* C6H14O (C2/m): r²SCAN+rVV10 volume 7.6 A^3/atom [experiment: volume = 8.32 Å³/atom (123 K, diffraction)]
* Pt6MnSc5 (Immm): r²SCAN volume 17.3 A^3/atom
* BaPdTe (P-6m2): r²SCAN+rVV10 volume 28.9 A^3/atom
* GaAc4Cl5 (Immm): r²SCAN+rVV10 volume 33.0 A^3/atom
* Fr2FeTe2 (Ibam): r²SCAN+rVV10 volume 42.9 A^3/atom
* PtLiTeO6 (P-31c): r²SCAN volume 11.6 A^3/atom
* Ag5La4Sb7 (I-42m): r²SCAN+rVV10 volume 26.1 A^3/atom
* Ti6O11 (P-1): r²SCAN+U volume 11.5 A^3/atom [experiment: Ti6O11 (C2/m): volume = 11.48 Å³/atom (diffraction)]
* AgRb4Cl7 (C2/m): r²SCAN+rVV10 volume 32.3 A^3/atom
* In2HfF11 (Ibam): r²SCAN volume 14.0 A^3/atom
* SnHg2Rb2I4 (I4/mmm): r²SCAN+rVV10 volume 38.8 A^3/atom
* GaCoLa (P2_1/c): r²SCAN volume 20.7 A^3/atom
* Ho2NBr3 (C2/m): r²SCAN+rVV10 volume 24.9 A^3/atom
* Sn2Ga3CoLa3 (P-62m): r²SCAN volume 24.5 A^3/atom
* orthorhombic Cu6La: r²SCAN volume 14.9 A^3/atom [experiment: volume = 15.47 Å³/atom (diffraction)]
* Ti2HgPbO6 (C2/c): r²SCAN volume 15.6 A^3/atom
* Co5As2 (P6_3cm): r²SCAN volume 11.6 A^3/atom
* GaInSr3Si2 (Imm2): r²SCAN volume 28.5 A^3/atom
* TiPt2S6 (C2/m): r²SCAN+rVV10 volume 19.8 A^3/atom
* CdK4AsP (R3m): r²SCAN+rVV10 volume 36.5 A^3/atom
* Ti4AgZn (P4/mmm): r²SCAN volume 16.6 A^3/atom
* WNbSe5 (P2_1/m): r²SCAN+rVV10 volume 22.0 A^3/atom
* Li3NiCO7P (P2_1/m): r²SCAN+U volume 9.9 A^3/atom
* Bi2PdNaCs (Cmcm): r²SCAN+rVV10 volume 33.0 A^3/atom
* Zn2Ag3Mg2 (C2/m): r²SCAN volume 16.8 A^3/atom
* BiPbCsTe3 (P2_1/m): r²SCAN+rVV10 volume 40.6 A^3/atom
* Sr4BiAs2 (I-42d): r²SCAN+rVV10 volume 32.1 A^3/atom
* ZnCu3La2Ge4 (P-4m2): r²SCAN volume 18.4 A^3/atom
* Ag14MgSb (Amm2): r²SCAN volume 17.9 A^3/atom
* K4SrSi3O9 (Ama2): r²SCAN volume 15.3 A^3/atom
* SnTiCuS4 (Imma): r²SCAN volume 19.5 A^3/atom
* Li2NdPmSe4 (P2/m): r²SCAN volume 24.8 A^3/atom